First-principles data

With LDA, we obtain for InAg2Ta (P2/m) (remark: doubtful: it includes the strain energy of another functional's geometry) an E_form of 0.22 eV atom⁻¹.
Calculations on AlZnTa4N2 (P-6m2) with PET-OMat-S (machine-learned potential) yield an E_form of -0.58 eV atom⁻¹.
Calculations on WNi6In (P4/mmm) with BEEF-vdW yield an E_form of -0.08 eV atom⁻¹.
Calculations on Ga2Cd2O5 (R3m) with r2SCAN yield an E_form of -1.55 eV atom⁻¹.
Calculations on CdZrSeO6 (P312) with HSE06 yield an E_form of -1.59 eV atom⁻¹.
Calculations on TaInSe2 (P-6m2) with r2SCAN yield an E_form of -0.74 eV atom⁻¹.
With LDA, we obtain for Bi2Ga2In3 (C2/m) an E_form of 0.06 eV atom⁻¹.
With MACE-MPA-0 (machine-learned potential), we obtain for ScZrZn4Ga2 (P-6m2) an E_form of -0.26 eV atom⁻¹.
With r2SCAN, we obtain for AlCuSTe (I2_12_12_1) an E_form of -0.64 eV atom⁻¹.
Calculations on OsYH6 (R-3m) with r2SCAN yield an E_form of -0.23 eV atom⁻¹.
With N12, we obtain for ZrZnAg2Te4 (I-4) an E_form of -0.28 eV atom⁻¹.
With r2SCAN+rVV10, we obtain for In4GeS3 (I4/mmm) (remark: doubtful: it includes the strain energy of another functional's geometry) an E_form of -0.50 eV atom⁻¹.
With rSCAN, we obtain for Cd3ZnMg2Se3Te3 (Cm) (remark: doubtful: it includes the strain energy of another functional's geometry) an E_form of -0.83 eV atom⁻¹.
With PET-OMat-S (machine-learned potential), we obtain for MgSn2ZnSe4 (P-42m) an E_form of -0.53 eV atom⁻¹.
With PBEsol, we obtain for Al2PtFe (P4/mmm) an E_form of -0.72 eV atom⁻¹.
Calculations on Zn3PbSe4 (P-43m) with r2SCAN+rVV10+SOC yield an E_form of -0.58 eV atom⁻¹.
Calculations on AgRbSe (P4/nmm) with SG4 yield an E_form of -0.60 eV atom⁻¹.
With LDA, we obtain for InGa2Sb2 (P-3m1) an E_form of 0.03 eV atom⁻¹.
With BEEF-vdW, we obtain for Ta2HfSnS8 (P2/m) (remark: doubtful: it includes the strain energy of another functional's geometry) an E_form of -0.99 eV atom⁻¹.
With SevenNet-0 (machine-learned potential), we obtain for ZnK2Cs2Sb2 (R-3m) an E_form of -0.43 eV atom⁻¹.
With HSE06, we obtain for MgTaRu2 (P4/mmm) an E_form of -0.52 eV atom⁻¹.
In experiments on Pd3Ta (I4/mmm), the formation enthalpy is -144.4 kJ/mol (direct synthesis calorimetry at 1473 K). Calculations on Pd3Ta (P6_3/mmc) with HSE06 (remark: doubtful: it includes the strain energy of another functional's geometry) yield an E_form of -0.57 eV atom⁻¹.
With PBEsol, we obtain for TaIrRhAl (I-4m2) an E_form of -0.76 eV atom⁻¹.
Calculations on PdCo3Si4 (R3) with HSE06 (remark: doubtful: it includes the strain energy of another functional's geometry) yield an E_form of -0.32 eV atom⁻¹.
Calculations on Mg2Pd2Sc (P-3m1) with PET-OMAD-S (machine-learned potential) yield an E_form of -0.61 eV atom⁻¹.
Calculations on AlCdNiZr (P-6m2) with PBEsol yield an E_form of -0.27 eV atom⁻¹.
With RPA@r2SCAN, we obtain for PdScAs (F-43m) an E_form of -1.10 eV atom⁻¹.
With r2SCAN, we obtain for AgNb2C (R-3m) an E_form of -0.30 eV atom⁻¹.
Calculations on Al3RhRu2 (Cmmm) with SevenNet-l3i5 (machine-learned potential) yield an E_form of -0.86 eV atom⁻¹.
With r2SCAN, we obtain for HgCd3S3Te (Cm) an E_form of -0.60 eV atom⁻¹.
Calculations on Mg2YbSb2 (P-3m1) with PBEsol yield an E_form of -0.68 eV atom⁻¹.
With vdW-DF-cx, we obtain for MoWNbSi6 (Fmm2) (remark: doubtful: it includes the strain energy of another functional's geometry) an E_form of -0.47 eV atom⁻¹.